First-principles data

N12 predicts that SiN2 in Pa-3, #205 (under uniaxial strain of +2% in the [111] direction) has a lowest optical phonon at the zone centre (negative if imaginary) of 411.2 cm⁻¹, a mean electronic relative permittivity of 5.457, a long-wavelength refractive index (mean over directions) of 2.336 and a birefringence (extraordinary less ordinary index) of 0.030. GGA-PBEsol gives ordered Mg0.5Cd0.5PtIn in P-4m2, #115 a lowest optical phonon at the zone centre (negative if imaginary) of 72.53 cm⁻¹. HSE gives FeVNb in Imma, #74 (+1.2% isotropic strain within the (010) plane) a lowest optical phonon at the zone centre (negative if imaginary) of 72.02 cm⁻¹. PET-OMat-S (machine-learned potential) predicts that InPd2Sr in P6_3/mmc, #194 (under uniaxial strain of +0.5% in the [11-20] direction) has a lowest optical phonon at the zone centre (negative if imaginary) of 37.92 cm⁻¹. DFT-LDA predicts that SnCa2Se2S in Imm2, #44 has a lowest optical phonon at the zone centre (negative if imaginary) of 60.75 cm⁻¹. BEEF-vdW gives CuIn in P6_3/mmc, #194 a lowest optical phonon at the zone centre (negative if imaginary) of 91.21 cm⁻¹. r2SCAN+D3(BJ) predicts that ZrSe3 (zirconium triselenide) in P2_1/m, #11 (under uniaxial strain of +1% in the [010] direction) has a lowest optical phonon at the zone centre (negative if imaginary) of 47.74 cm⁻¹. r²SCAN gives Ga3Al2N5 in Imm2 a lowest optical phonon at the zone centre (negative if imaginary) of 136.7 cm⁻¹, a mean lattice thermal conductivity at 300 K of 96.10 W/(m K) and a mean lattice thermal conductivity at 300 K with a single isotope of each element of 103.1 W/(m K). In the lab, Al0.4Ga0.6N (alloy, P63mc) shows a thermal conductivity of 25 W/(m K) (300 K, 0.7 um thick HVPE film on sapphire, 3-omega). GGA-PBEsol gives perovskite lanthanum scandate (+2.4% uniaxial deformation along [010], cell otherwise fixed) a lowest optical phonon at the zone centre (negative if imaginary) of 88.42 cm⁻¹, a mean electronic relative permittivity of 5.059 and a long-wavelength refractive index (mean over directions) of 2.249. As measured, LaScO3 (Pnma) has a refractive index of 2.11 (film, ellipsometry at 400 nm). BEEF-vdW predicts that Sc2GaAlN4 in P4/mmm has a lowest optical phonon at the zone centre (negative if imaginary) of 72.59 cm⁻¹. MACE-MPA-0 (machine-learned potential) predicts that Pd6Ge2Si in P-6, #174 has a lowest optical phonon at the zone centre (negative if imaginary) of 29.46 cm⁻¹. r²SCAN predicts that ordered In0.75Al0.25As0.5Sb0.5 in P3m1, #156 (under uniaxial strain of -2% in the [0001] direction) has a lowest optical phonon at the zone centre (negative if imaginary) of 26.68 cm⁻¹. CAM-B3LYP gives GePb2Te3 in P-3m1, #164 (at 6 GPa) a lowest optical phonon at the zone centre (negative if imaginary) of -76.93 cm⁻¹. GGA-PBEsol predicts that ordered Zr0.5Ti0.5CoCuIn in P-4m2, #115 (-1.6% isotropic strain within the (110) plane) has a lowest optical phonon at the zone centre (negative if imaginary) of 49.01 cm⁻¹. GGA-PBEsol gives HgCs2SiSe4 in I-4, #82 (at the lattice parameters of Cs2HgGeSe4) a lowest optical phonon at the zone centre (negative if imaginary) of 22.19 cm⁻¹. r²SCAN predicts that InVO4 (indium vanadate) in I4_1/a, #88 (at the lattice parameters of ScVO4) has a lowest optical phonon at the zone centre (negative if imaginary) of 142.8 cm⁻¹, a mean electronic relative permittivity of 5.358, a long-wavelength refractive index (mean over directions) of 2.315 and a birefringence (extraordinary less ordinary index) of -0.125. r²SCAN gives CsHF in C2/m, #12 (at 3 GPa) a lowest optical phonon at the zone centre (negative if imaginary) of 33.45 cm⁻¹, a mean electronic relative permittivity of 2.348 and a long-wavelength refractive index (mean over directions) of 1.532. DFT-LDA predicts that Na3TeF in Pm-3m, #221 (-2.4% biaxial strain parallel to (001), zero out-of-plane strain) has a lowest optical phonon at the zone centre (negative if imaginary) of 124.8 cm⁻¹. GGA-PBEsol gives ordered Ga0.25Al0.75N in Amm2, #38 (-0.5% isotropic strain within the (001) plane) a lowest optical phonon at the zone centre (negative if imaginary) of 166.6 cm⁻¹, a mean lattice thermal conductivity at 300 K of 126.5 W/(m K) and a mean lattice thermal conductivity at 300 K with a single isotope of each element of 132.2 W/(m K). HSE06+D3(BJ) gives TiAs2O6F2 in P-3 a lowest optical phonon at the zone centre (negative if imaginary) of 95.10 cm⁻¹. GFN1-xTB (tight binding) gives ordered GaP0.8Sb0.2 in I-4m2, #119 (at the lattice parameters of In5P4Sb) a lowest optical phonon at the zone centre (negative if imaginary) of 46.10 cm⁻¹. HSE12s gives BeCaSi in F-43m, #216 a lowest optical phonon at the zone centre (negative if imaginary) of 312.2 cm⁻¹. rVV10 gives 1T-HfTe2 in P-3m1 (at 1 GPa) a lowest optical phonon at the zone centre (negative if imaginary) of 89.04 cm⁻¹. GGA-PBEsol gives ordered GaAs0.5Sb0.5 in Cm, #8 a lowest optical phonon at the zone centre (negative if imaginary) of 44.72 cm⁻¹.